Simulation summary

| Formula | Symmetry | System | measured | Theory | Remark | Net moment [μB/atom] |
|---|---|---|---|---|---|---|
| MnP-type FeP | Pnma | (100) surface, 7.6 Å film | - | r2SCAN meta-GGA | not the ground state | 0.75 |
| PtNi2 (10-11) surface | P-3m1 | 6.4 Å thick film | - | DFT (PBEsol) | - | 0.56 |
| TiVO4 (100) surface | I-4m2 | 3.8 Å thick film | - | DFT (PBEsol) | - | 0.14 |
| NiFe | - | thin film exposing the (001) face, ≈8-Å-thick layer, film plane {311} in the underlying cubic frame, outermost Fe exchanged for Mn | - | LDA (VWN) | - | 1.84 |
| face-centered cubic Co (111) surface | - | 10.2 Å thick film | - | DFT (PBE) | - | 1.67 |
| B2 TiCo | Pm-3m | - | - | DFT (PBEsol) | - | 0.00 |
| Mn2NiO3 (10-10) surface | P-3m1 | 8.0 Å thick film | - | DFT (PBEsol) | doubtful | 1.29 |
| fcc Ni | - | - | saturation moment per atom = 0.606 μB (fcc, 0 K) | WC | - | 0.63 |
| TiAl | - | thin film exposing the (110) face, ≈10-Å-thick layer, film plane {100} in the underlying cubic frame, outermost Al exchanged for Co | - | DFT (PBE) | - | 0.28 |
| Fe2CoMn | P4/mmm | (110) surface, 3.9 Å film | - | DFT (PBE) | - | 2.52 |
| Ti2FeCo2Ga | Cmcm | - | - | DFT (PBEsol) | - | 0.37 |
| HfZrVTiO8 | Cmm2 | - | - | rSCAN | - | 0.08 |
| FeCoNi | I4mm | - | Fe0.3333Co0.3333Ni0.3333 (alloy, Fm-3m): saturation moment per atom = 1.7 μB (5 K, SQUID magnetometry) | r2SCAN meta-GGA | - | 1.75 |
| PdPt2Ni (110) surface | Pmmm | 8.9 Å thick film | - | WC | - | 0.39 |
| LiFeAs | P4/nmm | - | - | DFT (PBEsol) | - | 0.11 |
| L11 NiCu (11-20) surface | - | 3.7 Å thick film | - | DFT (PBEsol) | doubtful | 0.24 |